First-principles data

| Formula | Symmetry | System | Method | Remark | V/N [Å3/atom] | measured |
|---|---|---|---|---|---|---|
| cubic CoCu | Pm-3m | at 10 GPa | MACE-MPA-0 (machine-learned potential) | - | 11.0 | - |
| tetragonal thorium diarsenide | - | - | GGA-PBEsol | - | 23.3 | volume 23.86 Å³/atom (diffraction) |
| epsilon-Cu3Sn | Pmmn | -2.4% biaxial strain in the (001) plane | SevenNet-l3i5 (machine-learned potential) | - | 14.3 | unstrained Cu3Sn (Pmmn): volume 14.05 Å³/atom (diffraction) |
| hexagonal Co6NbTi | P-6m2 | - | optB86b-vdW | doubtful | 11.5 | - |
| tetragonal CuMg14MnO16 | P4/mmm | -0.8% biaxial strain in the (001) plane | MACE-MPA-0 (machine-learned potential) | - | 9.7 | - |
| trigonal Ge7SiSn4 | P3m1 | - | GGA-PBEsol | - | 26.4 | - |
| Na3HfF8 | Cmcm | -1.5% biaxial strain in the (010) plane | PET-OMAD-S (machine-learned potential) | - | 15.2 | - |
| cubic zinc oxide (ZnO) | F-43m | -1.5% biaxial strain in the (111) plane | r²SCAN | - | 11.6 | unstrained ZnO (P63mc): volume 11.90 Å³/atom (293 K, diffraction) |
| ilmenite-type manganese metastannate | - | - | r²SCAN | - | 12.1 | volume 12.02 Å³/atom (diffraction) |
| AgMnSnO4 | Pmc21 | - | PBE+U | - | 13.2 | - |
| orthorhombic Mg3O4Zn | Pmmm | -2% uniaxial strain along [100] | GGA-PBEsol | - | 9.3 | - |
| trigonal CHfN2Nb2 | P3m1 | +1.5% biaxial strain in the (0001) plane | BLYP | - | 12.1 | - |
| Dion–Jacobson layered perovskite CsLaNb2O7 | - | - | GGA-PBEsol | - | 15.4 | volume 15.49 Å³/atom (296 K, diffraction) |
| trigonal AsBInP | P3m1 | +0.8% biaxial strain in the (10-10) plane | LDA | - | 18.7 | - |
| CdZn3Se2Te2 | P-4m2 | - | Stillinger-Weber (force field) | - | 26.7 | - |
| tetragonal MoNTi | I41md | +1.6% biaxial strain in the (001) plane | GGA-PBE | - | 12.3 | - |
| orthorhombic AlCuNbRu | Pmmm | - | MACE-MPA-0 (machine-learned potential) | doubtful: it relaxed to a cell whose proportions differ from the given one's by over 8% | 14.6 | - |
| CuAl2-type CuIn2 | - | - | GGA-PBEsol | - | 19.2 | - |
| monoclinic Ca2CoCrO5 | Cc | - | PBE+U | - | 12.5 | - |
| Hf2SnGeO8 | Cmmm | - | MACE-MPA-0 (machine-learned potential) | - | 11.9 | - |
| cubic Ag2GeHg | F-43m | - | GGA-PBEsol | - | 18.5 | - |
| tetragonal AsPd3 | I-4 | -2% biaxial strain in the (001) plane | GGA-PBEsol | - | 14.8 | - |
| monoclinic Ce3O8Sn | C2/m | - | MACE-MPA-0+D3(BJ) (machine-learned potential) | - | 12.8 | - |
| orthorhombic AuCl3CsCu | Ama2 | - | PET-MAD-S 1.6 (machine-learned potential) | - | 28.8 | - |